Calculated properties

SrCa₂F₆ (strontium calcium fluoride) (P3̄m1), (0001) plane strained biaxially by -1.2%
functional: PBE+D3(BJ)
theoretical lowest direct band-gap energy E_dir: 7.447 eV

Na₂HgO₂ (sodium mercury oxide) (I4/mmm), [100], [001] shear strain component = +2.4%
functional: HSE06@PBE
theoretical lowest direct band-gap energy E_dir: 3.281 eV

Al₃As₂Sb (P3m1)
functional: DFT (r2SCAN)
theoretical lowest direct band-gap energy E_dir: 1.172 eV

NaNbO₃ (sodium niobium oxide) (R3c)
functional: GW (G0W0 from PBEsol)
theoretical lowest direct band-gap energy E_dir: 4.274 eV
experimental value: NaNbO3 (Pbcm): smallest direct gap 4.45 eV (295 K, spectroscopic ellipsometry)

Cu2InAlO4 (P-3m1), -1.5% biaxial strain in the (10-10) plane
functional: hybrid DFT (HSE06)
theoretical lowest direct band-gap energy E_dir: 3.569 eV

h-NSc
functional: hybrid DFT (HSE06)
theoretical lowest direct band-gap energy E_dir: 2.286 eV
experimental value: NSc (rock-salt, Fm-3m): smallest direct gap 2.1 eV

Mg₂Se₃TeZn₂ (Fmm2), (001) plane strained biaxially by -0.75%
functional: DFT-PBE
theoretical lowest direct band-gap energy E_dir: 1.534 eV

Na₂SnPbI₆ (sodium tin lead iodide) (P4/mmm)
functional: DFT-PBEsol
theoretical lowest direct band-gap energy E_dir: 0.504 eV

AsO₆PbSb (P312)
functional: WC
theoretical lowest direct band-gap energy E_dir: 2.361 eV

InTaC₂ (indium tantalum carbide) (P6₃mc)
functional: hybrid DFT (HSE06)
theoretical lowest direct band-gap energy E_dir: 1.722 eV

Ruddlesden-Popper O₄SnSr₂ (I4/mmm), (110) plane strained biaxially by -0.8%
functional: DFT (r2SCAN)
theoretical lowest direct band-gap energy E_dir: 4.007 eV
experimental value: unstrained O4SnSr2 (Cmce): optical gap 4.6 eV (roughly, at an unstated temperature, by optical absorption)

ordered In₀.₅Al₀.₅Sb (P4̄m2), under uniaxial strain of +0.8% in the [001] direction
functional: GW (G0W0 from LDA)
theoretical lowest direct band-gap energy E_dir: 1.015 eV

GeHfMg₂O₆ (R3)
functional: hybrid DFT (HSE06)
theoretical lowest direct band-gap energy E_dir: 5.504 eV

SnGe4SiN8 (Pm), -2.4% uniaxial strain along [100]
functional: mBJ
theoretical lowest direct band-gap energy E_dir: 3.269 eV

YSc4In2N7 (Cm), +1.2% uniaxial strain along [010]
functional: DFT (LDA)
theoretical lowest direct band-gap energy E_dir: 0.791 eV

wurtzite MgTe, (101̄0) plane strained biaxially by +4.5%
functional: RPBE
theoretical lowest direct band-gap energy E_dir: 1.958 eV
experimental value: unstrained MgTe (β, wurtzite, P63mc): band gap 3.49 eV (direct)

LaLuGa₂O₆ (lanthanum lutetium gallium oxide) (I4̄2m)
functional: optB88-vdW
theoretical lowest direct band-gap energy E_dir: 3.909 eV

HfS₂Se₂Sn (P3m1), under uniaxial strain of -1.5% in the [112̄0] direction
functional: rVV10
theoretical lowest direct band-gap energy E_dir: 1.177 eV

ClI₂PbTl (P4/mmm), P = 4.5 GPa
functional: RPBE
theoretical lowest direct band-gap energy E_dir: 0.969 eV

AgBiS₂ (silver bismuth sulfide) (R3̄m)
functional: DFT-PBEsol
theoretical lowest direct band-gap energy E_dir: 1.150 eV

O₄SiTi (P2/c), P = 16 GPa
functional: DFT-PBEsol
theoretical lowest direct band-gap energy E_dir: 2.813 eV

KZrPBr2 (P-6m2)
functional: HSEsol
theoretical lowest direct band-gap energy E_dir: 1.470 eV

ordered Hf₀.₂₅Zr₀.₇₅O₂ (R3̄m), P = 7.5 GPa
functional: DFT-PBE
theoretical lowest direct band-gap energy E_dir: 3.796 eV

As₂Ge₂Te₅ (P3̄m1)
functional: HSE06@PBE
theoretical lowest direct band-gap energy E_dir: 0.618 eV

ZrO₂ (zirconium oxide) (P4₂/nmc), uniaxially strained by +2.4% along [001], zero transverse strain
functional: HSE06@PBE
theoretical lowest direct band-gap energy E_dir: 6.221 eV
experimental value: ZrO2 (tetragonal, P42/nmc): smallest direct gap 5.87 eV (film, nanostructure, 5 nm layers in Al2O3 nanolaminate, Al2O3 absorption subtracted, optical transmission and reflection)

Ga₅AlP₆ (gallium aluminum phosphide) (P3m1), [0001], [11̄00] shear strain component = +6.75%
functional: GW (G0W0 from PBE)
theoretical lowest direct band-gap energy E_dir: 2.330 eV

La₂SSe₂, 2D sheet
functional: HSEsol
theoretical lowest direct band-gap energy E_dir: 3.174 eV

Sc₂InGaO₆ (scandium indium gallium oxide) (P3̄m1)
functional: PW91
theoretical lowest direct band-gap energy E_dir: 2.014 eV

S (P3₂21)
functional: GW (G0W0 from LDA)
theoretical lowest direct band-gap energy E_dir: 4.417 eV

K2TiCl6 (P21/c)
functional: DFT-PBEsol
theoretical lowest direct band-gap energy E_dir: 2.173 eV

RbAgI2 (P-3m1)
functional: DFT (r2SCAN)
theoretical lowest direct band-gap energy E_dir: 2.857 eV

ordered InSb₀.₅P₀.₅ (P4̄m2)
functional: r2SCAN0+D4
theoretical lowest direct band-gap energy E_dir: 0.984 eV